Calculated properties

When MnNi2Pt (No. 123) is calculated with PBE, the volume is 12.7 Å3/atom. We ran r2SCAN+rVV10 on Ag2TiSe3 (No. 36) and found that its volume is 24.3 Å3/atom. We ran r2SCAN on Mn3Ni12Rh8B6 (No. 225) and found that its volume is 10.9 Å3/atom. When LiVAs (No. 129) is calculated with PBEsol, the volume is 15.1 Å3/atom. We ran r2SCAN on lithium niobate (No. 12) and found that its volume is 17.3 Å3/atom. When LiNbO3 (R3c) is measured, the volume is 10.62 Å³/atom (293 K, diffraction). When Hf2N2Se (P-3m1) is calculated with r2SCAN, the volume is 15.0 Å3/atom. When NaFeCr2O8 (C2/m) is calculated with PBE, the volume is 14.2 Å3/atom. When MnVF4 (No. 65) is calculated with r2SCAN+U, the volume is 12.9 Å3/atom. When LuFe2O4 (No. 166) is calculated with r2SCAN, the volume is 12.0 Å3/atom. As measured, LuFe2O4 (R-3m) has a volume of 12.34 Å³/atom (diffraction). We ran PBE on copper metaphosphate (No. 98) and found that its volume is 27.8 Å3/atom. In the lab, CuP2O6 (C2/c) shows a volume of 11.86 Å³/atom (diffraction). When NaLuHf2O4F4 (I-42m) is calculated with r2SCAN, the volume is 11.7 Å3/atom. When LiLaMo2O8 (I-4) is calculated with r2SCAN, the volume is 13.4 Å3/atom. When manganese(III) phosphate (No. 82) is calculated with r2SCAN+U, the volume is 13.2 Å3/atom. We ran PBE+U on double perovskite Sr2CrOsO6 (No. 148) and found that its volume is 12.2 Å3/atom. When Na2LaBiTe4 (C2/m) is calculated with r2SCAN+rVV10, the volume is 33.2 Å3/atom. We ran r2SCAN on Mn3Ir4 (No. 63) and found that its volume is 13.7 Å3/atom. When Pb2P2Se6 (P21/c) is calculated with r2SCAN, the volume is 26.8 Å3/atom. We ran r2SCAN on ScAu2Cd (No. 225) and found that its volume is 18.8 Å3/atom. When LaAgOTe (P4/nmm) is calculated with r2SCAN+rVV10, the volume is 22.0 Å3/atom. We ran PBE on Ca2VN3 (No. 36) and found that its volume is 15.3 Å3/atom. Measurements on Ca2VN3 (C2/c) find a volume of 14.09 Å³/atom (293 K, diffraction). We ran PBE on LaNi4Si (No. 65) and found that its volume is 14.5 Å3/atom. We ran r2SCAN on Mn2Ru(CN)6 (P-31m) and found that its volume is 14.1 Å3/atom. We ran r2SCAN+rVV10 on cadmium metaarsenate (No. 12) and found that its volume is 13.2 Å3/atom. Experiment gives CdAs2O6 (P-31m) a volume of 10.91 Å³/atom (293 K, diffraction). We ran r2SCAN on La2ZnGe3 (P6/mmm) and found that its volume is 23.2 Å3/atom.